Computed values

We ran HSE on a freestanding sheet of ordered GeS0.5Te0.5 [#26] (layer count 2) (remark: doubtful) and found that its ionization potential is 4.52 eV.

When Mn3IrSi [#198] is calculated with GAM, the mean density of states in a window of roughly ±0.4 eV centred on E_F is 0.875 states/eV per atom, the spin polarization P close to the Fermi level is -15.72 % and the highest spin magnetic moment among all atomic sites is 3.141 Bohr magnetons. In the lab, Mn3IrSi (P213) shows an ordered moment of 2.92 μB (for Mn, 5 K, powder neutron diffraction).

We ran r²SCAN on MgZnSn2As4 [I-4] and found that its lattice parameter a is 5.965 Å and its cell parameter along the c axis is 11.90 Å.

When the (10-10) surface of HfCrP [#189] (film thickness 17.0 Å) is calculated with r²SCAN, the magnetization M is 0.25 μ_B/atom.

We ran GGA-PBEsol on a (11-20) thin film of SrCu3 (thickness ~10 Å, Zn replacing the outermost Cu atoms) (remark: doubtful) and found that its mean density of states in a window of roughly ±0.2 eV centred on E_F is 0.439 states/eV per atom.

We ran r²SCAN on the (110) surface of Nb3MoRu [#63] (film thickness 8.7 Å) and found that its mean density of states in a window of roughly ±0.2 eV centred on E_F is 0.735 states/eV per atom.

When the (11-20) surface of InBiTe2 [#166] (film thickness 9.0 Å) is calculated with HSE, the ionization potential is 4.31 eV.

We ran PET-OMat-S (machine-learned potential) on a neutral Mn-on-Cu antisite in TlCuMnSe2 [I-4m2] (25-atom cell, from the pure elements) (remark: not the ground state) and found that its E_form is 0.59 eV.

When Nb2WSi6 [C222] is calculated with PET-OMAD-S (machine-learned potential), the G_VRH is 125.8 GPa, the VRH Young's modulus is 305.7 GPa, the Hill-averaged Poisson ratio is 0.215, the longitudinal sound speed in the polycrystalline material is 6.988 km/s, the transverse elastic wave velocity in the polycrystal is 4.211 km/s and the Θ_D (elastic) is 575.3 K.

We ran HSE on the (001) surface of TaSi [P213] (7.5 Å film) and found that its calculated E_g is 0.00 eV.

When Ag5In4 [#2] is calculated with DFT-LDA, the mean density of states in a window of roughly ±0.4 eV centred on E_F is 0.332 states/eV per atom.

We ran GGA-PBEsol on the (311) surface of Cu3Au-type MnPt3 (film thickness 3.5 Å) and found that its work function is 5.01 eV.

We ran SevenNet-0 (machine-learned potential) on layered perovskite Sr2RuO4 [I4/mmm] and found that its volume is 14.1 Å³/atom. In experiments on it, the volume is 13.56 Å³/atom (diffraction).

When the (10-10) surface of Rh2Ga2Ge [#164] (film thickness 10.7 Å) is calculated with HSE, the work function is 4.55 eV.

When the (100) surface of CaGa2Al2 [P4/nmm] (4.3 Å film) is calculated with MGGAC (remark: doubtful), the mean density of states in a window of roughly ±0.2 eV centred on E_F is 0.298 states/eV per atom.

We ran HSE on La2Cu2Ga [#12] and found that its mean density of states in a window of roughly ±0.4 eV centred on E_F is 0.685 states/eV per atom.

When Ca3Y3As2PS3 [#8] is calculated with HSE, the orientationally averaged effective hole mass (harmonic average) is 0.406 m0, the G_VRH is 46.77 GPa, the VRH Young's modulus is 113.7 GPa, the mixing energy relative to CaYAsS and CaYPS in the R3m structure is 1.133 meV/atom, the Hill-averaged Poisson ratio is 0.216 and the longitudinal sound speed in the polycrystalline material is 5.793 km/s.

When the (110) surface of fcc Co (film thickness 11.0 Å) is calculated with DFT-LDA, the mean density of states in a window of roughly ±0.2 eV centred on E_F is 1.219 states/eV per atom, the spin polarization P close to the Fermi level is -69.03 % and the highest spin magnetic moment among all atomic sites is 1.795 Bohr magnetons.

We ran MS0 on a neutral missing Ta atom (V_{Ta}) in Zr2TaGe2 [#127] (40-site supercell, all Δμ = 0 relative to the elemental phases) (remark: doubtful: it includes the strain energy of another functional's geometry) and found that its E_form is 2.43 eV.

We ran MS0 on a substitutional Cl impurity at the S site (Cl_{S}) (site 2 of 5) in ordered PbS0.625Se0.375 [#6] (1 out of 10) (remark: doubtful: it includes the strain energy of another functional's geometry) and found that its ΔE_sub is -0.03 eV.

When a (010) thin film of Mg2PtAg3O6 (~14 Å thick ({11-20} of the parent hexagonal lattice)) is calculated with HSE, the calculated E_g is 0.00 eV.

We ran r²SCAN on a substitutional Zn impurity at the Hg site (Zn_{Hg}) (next to 4 Te) in Cd2HgSeTe2 [#156] (12.5% Zn substitution) and found that its lattice parameter a is 4.537 Å, its cell parameter along the c axis is 22.14 Å, its mean distance between the dopant and its 4 nearest neighbours is 2.665 Å and its relative variation of the volume per atom is -0.910 %.

When a (001) film of Pd2AuCu2 (about 9 Å thick ({110} on the underlying tetragonal axes), with Zn for the outermost Pd) is calculated with r²SCAN, the work function is 4.17 eV.

When the (100) surface of AgCu [#129] (film thickness 4.3 Å) is calculated with r²SCAN, the work function is 4.17 eV.